With MACE-MPA-0 (machine-learned potential), we obtain for orthorhombic Hf3Ru2CoAs3 (Amm2, #38) an atomic volume of 16 Å^3/atom. Calculations on cubic NaBiSe2 (Fd-3m, #227) with GGA-PBE yield an electron effective mass of 0.24 m0. With GGA-PBE, we obtain for Cu6InBi (Pmm2) a density of electronic states g(E) within roughly 0.2 eV on either side of the Fermi level of 0.281 states/eV per atom. Calculations on tetragonal Cd2SbI (P4/mmm, #123) with PET-MAD-S 1.6 (machine-learned potential) yield a Voigt–Reuss–Hill shear modulus of 13.86 GPa, a VRH Young's modulus of 37.22 GPa, an elastic modulus C11 of 51.38 GPa, an elastic modulus C12 of 48.77 GPa, an elastic modulus C13 of 18.21 GPa and an elastic modulus C33 of 82.05 GPa. Calculations on Ga6P5As (Cm) with r2SCAN meta-GGA yield a heat of formation of -0.5 eV atom⁻¹. Calculations on monoclinic Ti2Nb5 (C2/m, #12) (-1% biaxial strain in the (001) plane) with GGA-PBE yield an atomic volume of 18 Å^3/atom. Calculations on monoclinic Hf2S2SeTe (Pm, #6) with PBE+D3(BJ) yield a heat of formation of -1.2 eV atom⁻¹. With GGA-PBEsol, we obtain for tetragonal MnFeCo3Ni3 (P-4m2, #115) a heat of formation of 0.0 eV atom⁻¹. Calculations on trigonal Sn2ZnSeTe2 (P3m1, #156) with PET-OMat-S (machine-learned potential) yield an atomic volume of 30 Å^3/atom. Calculations on VHfCN (R3m) with SevenNet-l3i5 (machine-learned potential) yield a lowest zone-center optical phonon frequency (negative if imaginary) of 145.1 cm⁻¹. Calculations on cubic SrZrO3 (Pm-3m, #221) with GGA-PBE yield a calculated minimum direct band gap of 3.642 eV. Calculations on rhombohedral Ga3B2P3Sb2 (R3m, #160) (at 4 GPa) with revPBE yield an atomic volume of 20 Å^3/atom. Calculations on tetragonal Ag2YInS4 (I-4, #82) with PBE0@PBE yield a calculated bandgap of 3.2 eV. With GGA-PBE, we obtain for tetragonal Pt8PI (P-4, #81) an atomic volume of 17 Å^3/atom. With GGA-PBE, we obtain for ZrPt3Si3Ge (Pm) a density of electronic states g(E) within roughly 0.2 eV on either side of the Fermi level of 0.443 states/eV per atom. With PBE+D3(BJ), we obtain for monoclinic HfSeTe (P2/m, #10) (+1.2% uniaxial strain along [100]) an a-axis length of 6.513 Å, a unit cell dimension b of 3.786 Å, a unit cell dimension c of 6.546 Å, a density of 7.928 g/cm^3, a nearest-neighbor distance averaged over all atoms of 2.736 Å and a d_min(Te–first shell) of 2.867 Å. With non-SCC DFTB (tight binding), we obtain for quartz (SiO2) (P3_221, #154) (+2.4% uniaxial strain along [0001], other dimensions held) an E_strained − E_unstrained of 1.523 meV per atom and a uniaxial tensile stress (negative in compression) of 1.629 GPa. With GGA-PBE, we obtain for trigonal MgCdZn2O4 (P3m1, #156) (-0.75% biaxial strain in the (0001) plane) a calculated minimum direct band gap of 0.467 eV. Calculations on orthorhombic CdZnSSe (Pmm2, #25) with HSE06@PBE yield a calculated bandgap of 1.8 eV. As measured, Cd0.5Zn0.5S0.5Se0.5 (wurtzite, P63mc) has a band gap of 2.43 eV (film, 300 K, optical transmission). Calculations on rhombohedral ScInO3 (R32, #155) with GGA-PBE yield a bulk modulus of 159 GPa. Calculations on a 2D slab of NbSeI2 with GGA-PBEsol (remark: doubtful) yield an electron effective mass of 0.33 m0. Calculations on vacancy-ordered double perovskite Cs2SnI6 (-1.5% biaxial strain in the (001) plane) with HSEsol yield a calculated minimum direct band gap of 0.476 eV. With PET-OMat-S+D3(BJ) (machine-learned potential), we obtain for delafossite CuAlO2 (R-3m, #166) an atomic volume of 10 Å^3/atom. When CuAlO2 (R-3m) is measured, the volume is 10.04 Å³/atom (diffraction). Calculations on orthorhombic W5Mo (Cmmm, #65) with GGA-PBEsol yield a density of electronic states g(E) within roughly 0.2 eV on either side of the Fermi level of 0.508 states/eV per atom. With GGA-PBE, we obtain for tetragonal CaTiO3 perovskite (-2% biaxial strain in the (001) plane) an atomic volume of 11 Å^3/atom. Experimentally, unstrained CaTiO3 (I4/mcm) has a volume of 11.76 Å³/atom (298 K, diffraction). With GGA-PBEsol, we obtain for orthorhombic MgZn5Se6 (Pmm2, #25) a static εr of 10. With GGA-PBEsol, we obtain for orthorhombic MgCuZn (Imma, #74) (+1.6% biaxial strain in the (001) plane) an a-axis length of 5.074 Å, a unit cell dimension b of 5.120 Å, a unit cell dimension c of 6.942 Å, a density of 5.644 g/cm^3, a nearest-neighbor distance averaged over all atoms of 2.626 Å and a d_min(Mg–first shell) of 2.875 Å. With HSE06@PBE, we obtain for trigonal GaAl2N3 (P3m1, #156) (P3m1 order with 17% unlike pairs) a calculated minimum direct band gap of 4.290 eV. Experimentally, GaAl2N3 (alloy, P63mc) has a band gap of 4.87 eV (film, optical transmittance and reflectance). Calculations on monoclinic HfTa2Nb4N7 (Cm, #8) (+1% biaxial strain in the (001) plane) with GGA-PBE yield an a-axis length of 10.47 Å, a unit cell dimension b of 3.135 Å, a unit cell dimension c of 9.511 Å, a density of 10.81 g/cm^3, a nearest-neighbor distance averaged over all atoms of 2.191 Å and a d_min(Ta–first shell) of 2.116 Å. Calculations on In2GaAlS6 (P-6m2) with rSCAN yield a calculated minimum direct band gap of 0.594 eV. Calculations on tetragonal K3Ta2NbO9 (P4/mmm, #123) with GGA-PBEsol yield a Voigt–Reuss–Hill shear modulus of 125.8 GPa, a VRH Young's modulus of 311.6 GPa, an elastic modulus C11 of 442.1 GPa, an elastic modulus C12 of 77.32 GPa and an elastic modulus C13 of 77.26 GPa. Calculations on a 2D slab of SnGeS2 with RPBE (remark: doubtful: it relaxed to a cell whose proportions differ from the given one's by over 8%) yield an electron affinity χ of 3.6 eV.